AlAs by hybrid DFT (HSE06) → highest phonon at Γ with LO-TO splitting 402 cm⁻¹, LO phonon at Γ 402 cm⁻¹; vs observed: zone-centre LO phonon 404 cm⁻¹ (300 K)
NaAsS$_2$ (P2$_1$/c, No. 14) by DFT (r2SCAN) → formation energy -0.7 eV per atom
BeTe (F-43m, No. 216), on the r2SCAN structure by hybrid DFT (HSE06) → theoretical band gap 2.7 eV; vs observed: band gap 2.8 eV (zinc blende, 300 K, indirect, optical reflection)
NaCl-type NaBr by DFT (LDA) → volume 24 Å³ per atom; vs observed: volume 26.65 Å³/atom (305 K, diffraction)
ZnMn$_2$O$_4$ (I4$_1$/amd, No. 141) by r2SCAN0 → spin moment of Mn 3.35 μB
Ba3V2O8 (R-3m) by revPBE+D3 → lattice constant a 5.808 Å, lattice constant c 21.334 Å; vs observed: a = 5.791, c = 21.321 Å (diffraction)
bowieite (Rh$_2$S$_3$) by RPBE → formation energy -0.4 eV per atom; vs observed: formation enthalpy -260 kJ/mol (298 K, thermochemical tables)
Mn$_3$O$_4$ (I4$_1$/amd, No. 141) by vdW-DF3-opt2 (remark: in its own antiferromagnetic order) → magnetic moment 0.0 μB per atom; vs observed: saturation moment per atom 0.264 μB (body-centred tetragonal, 0 K)
2H-WSe$_2$ (P6$_3$/mmc, No. 194) by DFT-PBE → volume 24 Å³ per atom; vs observed: volume 20.26 Å³/atom (diffraction)
Ba$_2$GdInSe$_5$ (Cmc2$_1$, No. 36) by RPBE → spin moment of Gd 6.89 μB
hcp Gd (P6$_3$/mmc, No. 194) by HSEsol → volume 33 Å³ per atom; vs observed: volume 33.10 Å³/atom (diffraction)
LaAu2Ge2 (I4/mmm) by optB86b-vdW → volume 21 Å³ per atom
rhodochrosite (MnCO3) by r2SCAN+rVV10 → formation energy -1.8 eV per atom; vs observed: formation enthalpy -894.1 kJ/mol (298 K)
NaNO$_2$ (Imm2, No. 44) by r2SCAN+D4 → bulk modulus 32 GPa; vs observed: bulk modulus 21.9 GPa (single crystal, X-ray diffraction in a diamond anvil cell)
crocoite (PbCrO$_4$) by rVV10 → volume 15 Å³ per atom; vs observed: volume 14.67 Å³/atom (diffraction)
6H-B phase of Ba$_3$NiSb$_2$O$_9$ by DFT (LDA) → formation energy -2.3 eV per atom
Na2In2GeSe6 (Cc) by hybrid DFT (HSE06) → formation energy -0.8 eV per atom
tetragonal YPO$_4$, on the r2SCAN structure by CAM-B3LYP → theoretical band gap 11.2 eV; vs observed: optical gap 8.55 eV (powder, 7 K, exciton peak in VUV luminescence excitation spectrum)
defect chalcopyrite HgGa$_2$S$_4$ by vdW-DF-cx → lattice constant a 5.517 Å, lattice constant c 10.231 Å; vs observed: a = 5.507, c = 10.23 Å (defect chalcopyrite, 298 K)
cubic PrH$_2$ by revPBE → volume 15 Å³ per atom; vs observed: volume 13.99 Å³/atom (diffraction)
HfMo2 (Fd-3m) by revTPSS → lattice constant a 7.507 Å; vs observed: a = 7.555 Å (diffraction)
Ag$_2$Nb(S$_2$)(P$_2$S$_6$) (Pnma, No. 62) by HSEsol → formation energy -0.5 eV per atom
YNiSi$_3$ (Cmmm, No. 65) by hybrid DFT (HSE06) → formation energy -0.7 eV per atom
InP, on the r2SCAN+rVV10 structure by G0W0@r2SCAN → theoretical least direct gap 1.45 eV; vs observed: band gap 1.35 eV (300 K)
alpha-Mg$_3$Bi$_2$ by BLYP (remark: from a calculation that gave no moduli) → elastic constant C11 54.6 GPa, elastic constant C12 27.0 GPa, elastic constant C13 13.8 GPa, elastic constant C33 59.7 GPa, elastic constant C44 5.0 GPa, elastic constant C66 13.8 GPa
orthorhombic Fe$_7$C$_3$ (Pnma, No. 62) by DFT-PBEsol → isotropic shear modulus 107 GPa, isotropic Young's modulus 283 GPa, isotropic Poisson's ratio 0.324, elastic constant C11 387 GPa, elastic constant C12 183 GPa, elastic constant C13 194 GPa
Tl$_2$SnS$_3$ (C2/m, No. 12) by LAK → lattice constant a 23.843 Å, lattice constant b 3.951 Å, lattice constant c 7.648 Å, cell angle β 93.33 degrees
FeB-type TiSi (Pnma, No. 62) by PBE+D3 → volume 14 Å³ per atom
rocksalt ZrC by revTPSS → formation energy -1.0 eV per atom; vs observed: formation enthalpy -48.5 kcal/mol, or -1.05 eV/atom (298 K)
Ir by r2SCAN0 → magnetic moment 0.0 μB per atom
weissbergite (TlSbS$_2$) (P-1, No. 2), on the r2SCAN+rVV10 structure by G0W0@r2SCAN, plus r2SCAN's shift by spin-orbit coupling → theoretical least direct gap 2.11 eV; vs observed: smallest direct gap 1.69 eV (300 K, reflectivity)
Zn$_2$MoO$_4$(TeO$_3$) (P2$_1$, No. 4), on the r2SCAN structure by DD-r2SCANH with spin-orbit coupling → theoretical least direct gap 5.89 eV